Simulation summary

As measured, MgTe (F-43m) has a band gap of 3.5 eV (quoted in the Experimental column of Table 1). As measured, MgTe (hexagonal, P63mc) has a density of 3.86 g/cm³. As measured, MgTe (zincblende, F-43m) has a band gap of 3.4 eV (direct, low temperature). Calculations on MgTe (P42/mnm) with HSEsol yield a calculated smallest direct gap of 3.27 eV, a calculated band-gap energy (incl. SOC) of 3.02 eV, a density of 3.65 g cm⁻³ and an energy above the convex hull of competing phases of 34 meV/atom.
Calculations on HT-Br6InLi3 with hybrid DFT (HSE06) yield a calculated smallest direct gap of 3.63 eV.
Calculations on MnO2Sn (Cc) with r²SCAN+U yield a calculated smallest direct gap of 1.59 eV.
Calculations on Ag3CsHgTe3 (Cmme) with hybrid DFT (HSE06) yield a calculated smallest direct gap of 0.32 eV.
With PBE0, we obtain for Ba2NiO6Po (Fm-3m) a calculated smallest direct gap of 1.72 eV and a density of 7.57 g cm⁻³.
With hybrid DFT (HSE06), we obtain for Cs4Pb9 (I4mm) a calculated smallest direct gap of 1.51 eV.
Calculations on F6Rb2Re (P-3m1) with hybrid DFT (HSE06) yield a calculated smallest direct gap of 4.17 eV.
With hybrid DFT (HSE06), we obtain for Ag2CaP2Sr (P-3m1) a calculated smallest direct gap of 0.87 eV, a density of 5.06 g cm⁻³ and an energy above the convex hull of competing phases of 15 meV/atom.
With DFT (r2SCAN), we obtain for Li3Mn2Nb3O12 (R3) a calculated smallest direct gap of 1.10 eV.
Calculations on CaN2W (P63/mmc) with hybrid DFT (HSE06) yield a calculated smallest direct gap of 1.68 eV.
Calculations on Br6K2MnTi (Pmc21) with r²SCAN+U+rVV10 yield a calculated smallest direct gap of 1.92 eV.
Calculations on P2Se6Sn (R3) with hybrid DFT (HSE06) yield a calculated smallest direct gap of 1.35 eV.
With DFT-PBE, we obtain for MgSb2Sr2 (Cmc21) a calculated smallest direct gap of 1.15 eV.
As measured, Bi2O3 (β, tetragonal, P-421c) has a band gap of 2.58 eV. With hybrid DFT (HSE06), we obtain for Bi2O3 (P213) a calculated smallest direct gap of 3.90 eV.
In experiments on BiNSr3 (Pm-3m), the optical gap is 0.89 eV (at an unstated temperature, by diffuse reflectance, on a powder). Calculations on cubic antiperovskite BiNSr3 with hybrid DFT (HSE06) yield a calculated smallest direct gap of 0.92 eV.
With PBE+U, we obtain for AsCoMnO5 (C2/c) a calculated smallest direct gap of 0.65 eV.